Computed values

InAl2GaO6 (R3), +2% biaxial strain in the (0001) plane
functional: PBE+D3
cell volume per atom: 10.2 Å³/atom

AuCu3-type ScIn3, (001) plane strained biaxially by +1%
functional: PET-MAD-S 1.6 (machine-learned potential)
cell volume per atom: 22.8 Å³/atom
experiment: unstrained ScIn3 (Pm-3m): volume = 22.18 Å³/atom (diffraction)